First-principles data

According to r²SCAN, ScAsTe (No. 129) has an electron-phonon resistivity at 300 K of 44 uOhm cm.
According to r2SCAN+rVV10, K₂SnGeBr₆ (No. 146) has a formation energy from the elements of -1.2 eV/atom.
At the a calculation of effective masses (r2SCAN on HSE06's structure, without spin-orbit coupling) level, InSeBr (No. 160) (remark: or more) shows a hole effective mass in the heaviest direction of 50 m₀.
At the r2SCAN+rVV10 level, PdSeBr2 (P-1) shows a net spin moment of 0.0 Bohr magnetons per atom.
According to r2SCAN+rVV10, S₃O₈ (No. 8) has a formation energy from the elements of -1.1 eV/atom.
At the PBE+D3 level, HCl (No. 176) shows a formation energy from the elements of -0.6 eV/atom.
At the r²SCAN level, TaNb₂O₃ (No. 189) shows a theoretical density of 9.76 g/cm³, a formation energy with respect to competing phases of 446 meV/atom, an atomization energy per atom of 6.65 eV/atom and a density of states at the Fermi energy of 0.74 per eV per atom.
According to r2SCAN+rVV10, NaLiZn₂P₂ (No. 164) has a theoretical density of 3.49 g/cm³ and an atomization energy per atom of 2.74 eV/atom.
At the r²SCAN level, SnAs₂Te₄ (No. 166) shows a theoretical density of 6.13 g/cm³ and an atomization energy per atom of 2.62 eV/atom.
According to r2SCAN with independent particles and HSE06's gap, where absorption reaches 1 per μm, Ba₄BeO₃Te₂ (No. 194) (remark: by direct transitions alone, 0.16 eV above the indirect gap) has a photon energy at which the absorption coefficient reaches 1 μm⁻¹ of 3.34 eV.
According to an optimally tuned hybrid (PBE-based), Hg2WO4 (P2/c) has a tuned percentage of short-range HF exchange of 43.3 % and a WF spread Ω for the orbital used to tune the hybrid of 2.61 Å².
Experimentally, Ba3GeO (Pnma) has an optical gap of 0.58 eV (at an unstated temperature, by diffuse reflectance, on a polycrystal). According to HSE, Ba₃GeO (No. 74) has a calculated minimum vertical gap between the valence and conduction bands of 0.35 eV, a theoretical density of 5.36 g/cm³ and a formation energy with respect to competing phases of -21 meV/atom.
At the HSE06+D3 level, Ba2O(CN2) (R-3m) shows a formation energy from the elements of -1.5 eV/atom.
According to GGA-PBEsol, AcRhC (P42/mmc) has a phonon contribution to the resistivity at T = 300 K along the best-conducting axis of 12.09 uOhm cm, a ratio of the resistivity along the least conductive direction to that along the most conductive of 3.58, a phonon contribution to the electrical resistivity at 77 K (Ziman formula) of 2.63 uOhm cm, a relative temperature coefficient of the electron-phonon resistivity, d(ln ρ)/dT, at 300 K of 0.41 % per K, a Drude relaxation time at 300 K of 15.8 fs and an unscreened plasma energy ħω_p calculated with the PBEsol functional of 4.41 eV.
At the r²SCAN level, IrSnAs (No. 216) shows an average volume per atom of 20 Å³ per atom.
At the r²SCAN level, KTa₃O₅F₆ (No. 174) shows an average volume per atom of 17 Å³ per atom.